Calculated properties

DFT-r2SCAN gives ordered GeSe0.5Te0.5 [Cm] (-0.75% strain applied along the [010] axis) a V/N of 26 Å^3/atom.
MACE-MPA-0 (machine-learned potential) gives BiSc2O4Br [P4/mmm] a bulk modulus of 83 GPa.
SevenNet-l3i5 (machine-learned potential) gives NaSbO2 [R-3m] a V/N of 14 Å^3/atom.
WC gives hcp Ni [P6_3/mmc] a mean density of states in a window of roughly ±0.2 eV centred on E_F of 1.975 states/eV per atom, a near-E_F spin polarization of -82.34 % and a largest single-site spin moment (m_max) of 0.638 μ_B. Experimentally, Ni (Fm-3m) has an ordered moment of 0.62 μB (for Ni, neutron scattering).
DFT-PBEsol gives ordered W0.75Mo0.25Ge0.75Si1.25 [P4mm] (+1.2% biaxial strain parallel to (001)) a lattice parameter a of 3.278 Å, a length of lattice vector c of 15.86 Å, a D_calc of 9.801 g/cm^3, an average nearest-neighbour interatomic distance of 2.599 Å, a min. Si–1NN distance of 2.569 Å and a longest center-to-vertex distance in the Si coordination polyhedron of 2.705 Å.
MS2 gives SnTiPb2O6 [Amm2] (shear strain of +4.5% between the [001] and [010] directions) an average electron effective mass of 0.39 m_e.
PET-OMAD-S (machine-learned potential) predicts that MgCd5S3Se3 [P3m1] has a lowest optical phonon frequency at Γ (imaginary shown as negative) of 22.48 cm-1.
DFT-PBE predicts that WHfN2 [P-6] (+0.8% biaxial strain parallel to (0001)) has a computed E_gap of 0.0 eV.